First-principles data

| compound | space group | system | functional | remark | ω_max(Γ) [1/cm] | experimental value |
|---|---|---|---|---|---|---|
| MgCdPI | P3m1, trigonal | - | LDA | without LO-TO splitting | 399 | - |
| HfSeTe | - | sheet, +0.75% biaxial strain in its plane | PBEsol | without LO-TO splitting | 207 | - |
| SnS2 | - | sheet, +1.5% biaxial strain in its plane | PET-MAD-S 1.6 (machine-learned potential) | without LO-TO splitting | 358 | - |
| ferroelectric lithium tantalate | R3c, rhombohedral | - | PET-MAD-S 1.6+D3(BJ) (machine-learned potential) | without LO-TO splitting | 913 | - |
| WMo | R-3m, rhombohedral | under 6 GPa pressure | PBEsol | without LO-TO splitting | 241 | - |
| NaCl-type hafnium monocarbide | - | - | PBE | without LO-TO splitting | 429 | - |
| Cs2LiGaCl6 | R-3m, rhombohedral | - | MACE-MPA-0 (machine-learned potential) | without LO-TO splitting | 296 | - |
| MgSn3O4 | P4/mmm, tetragonal | - | MACE-MPA-0 (machine-learned potential) | doubtful: it relaxed to a cell whose proportions differ from the given one's by over 8%; without LO-TO splitting | 576 | - |
| SnSiC2 | P-4m2, tetragonal | - | PBEsol | without LO-TO splitting | 706 | - |
| Li5NCl2 | R-3m, rhombohedral | under 12 GPa pressure | PET-MAD-S 1.6+D3(BJ) (machine-learned potential) | without LO-TO splitting | 850 | - |
| GaAlPSb | R3m | - | PBE | without LO-TO splitting | 362 | - |
| cubic CsO4Cl | - | biaxial ε∥ = +1.2%, (111) plane | SevenNet-l3i5 (machine-learned potential) | without LO-TO splitting | 1005 | - |
| InN (indium(III) nitride) | - | biaxial ε∥ = +2%, (0001) plane | GFN1-xTB (tight binding) | without LO-TO splitting | 419 | InN (F-43m): highest zone-centre phonon = 457 cm⁻¹ (film, Raman scattering) |
| WMoS2Se2 | P-6m2, hexagonal | - | GFN1-xTB (tight binding) | without LO-TO splitting | 436 | - |
| AgInS2 (AIS) | I-42d, tetragonal | using the AgInSe2 cell parameters | PBE | without LO-TO splitting | 256 | - |
| CdHgSSe | P3m1 | - | PET-OMat-S (machine-learned potential) | without LO-TO splitting | 231 | - |
| TaWMo2P4 | Amm2 | - | PET-OMat-S (machine-learned potential) | without LO-TO splitting | 430 | - |
| TaAl | P4/mmm | - | SevenNet-l3i5 (machine-learned potential) | without LO-TO splitting | 266 | - |
| YSc2Al3N6 | Amm2, orthorhombic | - | PET-OMAD-S+D3(BJ) (machine-learned potential) | without LO-TO splitting | 726 | - |
| Ba2TiRuO6 | Fm-3m | - | PBEsol | without LO-TO splitting | 710 | - |
| α-PbO2 | Pbcn | +2% biaxial strain in the (100) plane, other dimensions held | PET-OMAD-S+D3(BJ) (machine-learned potential) | without LO-TO splitting | 571 | unstrained PbO2 (P42/mnm): highest zone-centre phonon = 653 cm⁻¹ (Raman) |
| Hf3SSe5 | P3m1, trigonal | under 4 GPa pressure | PET-OMAD-S+D3(BJ) (machine-learned potential) | without LO-TO splitting | 327 | - |
| SnSiO4 | I41md, tetragonal | - | PBE | without LO-TO splitting | 826 | - |
| WMoN2 | P-6m2, hexagonal | biaxial ε∥ = +1%, (0001) plane | PBE | without LO-TO splitting | 494 | - |
| Li3RuC4 | Immm, orthorhombic | - | PBEsol | without LO-TO splitting | 1701 | - |
| InGa3Al2N6 | P-4m2, tetragonal | - | MACE-MPA-0 (machine-learned potential) | without LO-TO splitting | 759 | - |
| antiperovskite La3AlN | Pm-3m, cubic | under 1 GPa pressure | PET-MAD-S 1.6 (machine-learned potential) | without LO-TO splitting | 267 | - |
| TlInS2-III | P63/mmc | - | PBEsol | without LO-TO splitting | 279 | - |
| W3Mo5N8 | C2/m | - | PET-OMat-S (machine-learned potential) | without LO-TO splitting | 580 | - |
| NbZrO4 | Pmn21, orthorhombic | - | SevenNet-l3i5 (machine-learned potential) | without LO-TO splitting | 667 | - |
| B1 cesium iodide | - | +3% equibiaxial strain in (001), other strain components zero | PBE+D3(BJ)+SOC | without LO-TO splitting | 68 | unstrained CsI (Pm-3m): highest zone-centre phonon = 63.7 cm⁻¹ (give or take 1.7) |
| Cu2AlGaO4 | P-3m1, trigonal | - | PBE+U | without LO-TO splitting | 742 | - |